First-principles data

crystal; symmetry; system; method; remark; result; measured
Ti3SbB3O13; #146; -; r²SCAN; -; formation energy -2.64 eV per atom; -
Li4CuAgSb2; P-4m2; -; r2SCAN+rVV10; -; calculated min. direct gap 0.96 eV; -
Mg2Ca; #227; -; r²SCAN; -; average volume per atom 28.4 Å^3/atom; Mg2Ca (P63/mmc): volume = 28.62 Å³/atom (diffraction)
calcite-type gallium borate; -; -; r2SCAN+rVV10; -; calculated bandgap energy 5.10 eV; -
lithium bromide (LiBr); #194; (10-12) facet; r²SCAN; -; surface energy γ 0.24 J/m^2; -
Ca3NiN; Cmcm; start: r²SCAN; G₀W₀@r2SCAN; -; "G0W0 electron lifetime at 2 eV 2.9 fs; G0W0 electron inelastic mean free path at 2 eV 0.9 nm; G0W0 quasiparticle lifetime of holes 2 eV below the Fermi level 3.9 fs; G0W0 hole inelastic mean free path at 2 eV 0.5 nm; G0W0 electron inelastic mean free path at 5 eV 0.4 nm"; -
Nb3Ba2O9; #164; -; r²SCAN; -; average volume per atom 14.1 Å^3/atom; -
Rh5NiLa8; #82; -; r²SCAN; -; "fraction of the positive contribution to thermal expansion canceled by modes with negative Grüneisen parameters at room temperature (r2SCAN) 0.00 %; α_V/3 at room temperature (r2SCAN, full QHA) 13.4 ppm/°C; mean linear CTE (300–1000 K) mismatch with 8 × 10⁻⁶/K (r2SCAN) 4.7 ppm/°C"; -
Al2La3O7; #139; -; r2SCAN+rVV10; -; K_0 194 GPa; -
ZnCd2LaP3; #63; temperature: 300; PBEsol; -; "lattice thermal conductivity along the most conductive direction at room temperature from the Boltzmann transport equation with PBEsol 6.51 W/m·K; average lattice thermal conductivity of the isotopically pure crystal at room temperature (BTE, PBEsol) 4.76 W/m·K; relative contribution of four-phonon processes to the scattering of heat-carrying modes at room temperature, from the Boltzmann transport equation with the PBEsol functional 11.4 %; phonon mean free path at 50% cumulative lattice thermal conductivity at room temperature (BTE, PBEsol) 26.8 nm; PBEsol lattice thermal conductivity κ_a at room temperature from the Peierls–Boltzmann equation 6.51 W/m·K; lattice thermal conductivity along the b axis at room temperature from the Boltzmann transport equation with PBEsol 5.97 W/m·K"; -
Tl2TiW2Se6; P-62m; -; r2SCAN+rVV10; -; "mass density 8.50 g/cc; energy relative to the most stable decomposition products 72 meV atom⁻¹; cohesive energy of the solid 4.54 eV per atom"; -
Ba2Ge; #62; -; Boltzmann equation in r2SCAN; -; "relative coherence contribution to the lattice thermal conductivity at room temperature (BTE, r2SCAN) 15.17 %; κ_ph anisotropy ratio (max/min, 300 K, r2SCAN-BTE) 1.05; smallest principal value of the lattice thermal conductivity tensor at room temperature from the Boltzmann transport equation with r²SCAN 0.80 W/m·K; average frequency-normalised phonon linewidth at room temperature (Boltzmann transport, r2SCAN) 3.29 %; r2SCAN direction-averaged lattice thermal conductivity κ_L at room temperature 0.82 W/m·K"; -
Mo3HfGaO8; #186; -; r2SCAN+U; -; magnetic moment per atom 0.00 Bohr magnetons per atom; -
Ca2Mg2CN4; #194; -; HSE06; without LO-TO splitting; top zone-centre optical mode 2285 cm-1; -
ZnSrAsH; #156; temperature: 300, grain: 50; Boltzmann equation in PET-MAD, on a structure that the potential relaxed and DFT didn't; -; mean phonon thermal conductivity κ_ph at room temperature and 50 nm grain size from the Boltzmann transport equation with a machine-learned interatomic potential 3.05 W/m·K; -
WAuCuTe4; #112; temperature: 600, bands: hse06, carriers: holes, doping: 19; AMSET without the carriers' screening of phonons (r2SCAN's bands fitted to HSE06's, with spin-orbit coupling); -; "AMSET hole drift mobility at T = 600 K 75 cm²/(V s); second-best-axis μ_p at 600 K computed with AMSET 91 cm²/(V s); fraction of hole scattering due to polar phonons in the pure crystal at 600 K 91 %; 1/τ_POP (holes, pure crystal, 600 K) 35.9 per ps; hole mobility at p = 10¹⁹ cm⁻³ and 600 K (AMSET) 50 cm²/(V s); AMSET electrical conductivity at 600 K for a hole concentration of 10¹⁹ cm⁻³ 80 S/cm"; -